Simulation summary

Crystal & Symmetry & Case & Functional & Remark & Result & observed \\
\hline
HfMoS$_4$ & P$\bar{6}$m2 & - & LDA & without LO-TO splitting & ω$_{max}$(Γ) 432 cm-1 & - \\
Pb3HfTi2Se9 & Cmmm & - & GGA-PBEsol & - & volume 25.9 Å³/atom & - \\
BaPbAl$_4$Te$_8$ & P422 & - & HSE06@PBE & - & calculated band gap E$_g$ 2.11 eV & - \\
MoH & P4$_2$/mmc & - & r²SCAN & - & D(E) averaged from about 0.2 eV below to about 0.2 eV above E$_F$ 0.511 states/eV per atom; average electron speed at the Fermi level 5.150 10⁵ m/s & - \\
zinc blende copper monochloride & - & -2% [001] uniaxial strain & MACE-MPA-0 (machine-learned potential) & without LO-TO splitting & ω$_{max}$(Γ) 146 cm-1 & unstrained CuCl (F-43m): highest zone-centre phonon 173 cm⁻¹ (single crystal, 80 K, Raman) \\
ordered In$_{0.5}$Ga$_{0.5}$Te & P4/mmm & - & r²SCAN & - & ΔE$_f$ -0.29 eV per atom & - \\
MgZn2-type ScFe$_2$ & - & non-spin-polarized & GGA-PBEsol & - & D(E) averaged from about 0.4 eV below to about 0.4 eV above E$_F$ 1.521 states/eV per atom & - \\
ordered Si$_{0.5}$Ge$_{0.5}$ & Imm2 & -2.25% (100) biaxial strain & GGA-PBEsol & doubtful: the gap is so narrow that the bands may be crossed or inverted & calculated band gap E$_g$ 0.07 eV & Si0.5Ge0.5 (alloy, amorphous): optical gap 1.45 eV (film, hydrogenated a-Si,Ge:H, about 50 at.% Ge, glow discharge, Tauc plot) \\
HfZrSnSe$_6$ & P3m1 & - & LDA & - & volume 24.2 Å³/atom & - \\
HfNb$_2$N$_3$ & P$\bar{3}$m1 & pressure: 7.5 GPa & r²SCAN & - & calculated band gap E$_g$ 0.00 eV & - \\
Na$_2$CaH$_2$Cl$_2$ & P4/mmm & - & SevenNet-l3i5+D3(BJ) (machine-learned potential) & - & ΔE$_f$ -1.17 eV per atom & - \\
Sc$_3$InAl$_2$N$_6$ & C2 & -1% [001] uniaxial strain & rev-vdW-DF2 & - & calculated E$_g$ (direct) 1.705 eV & - \\
ordered ZrSe$_{0.25}$Te$_{1.75}$ & P3m1 & - & r²SCAN & doubtful: it includes the strain energy of another functional's geometry & ΔE$_f$ -1.00 eV per atom & - \\
RbVMnO$_6$ & Imma & +2.25% (100) biaxial strain & LDA & - & longest Mn–X distance (X = first-shell neighbor) 1.802 Å; strain perpendicular to the (100) plane -1.158 % & - \\
TiNb$_4$VN$_6$ & P3m1 & - & GGA-PBEsol & - & unit cell dimension a 3.035 Å; lattice parameter c 15.00 Å; density ρ 7.697 g cm⁻³; mean NN distance 2.135 Å & - \\
ScInSi$_2$O$_7$ & C2 & sheared by +0.75% between the [010] and [001] axes & GGA-PBEsol & - & m$_e$* 0.52 m_e & - \\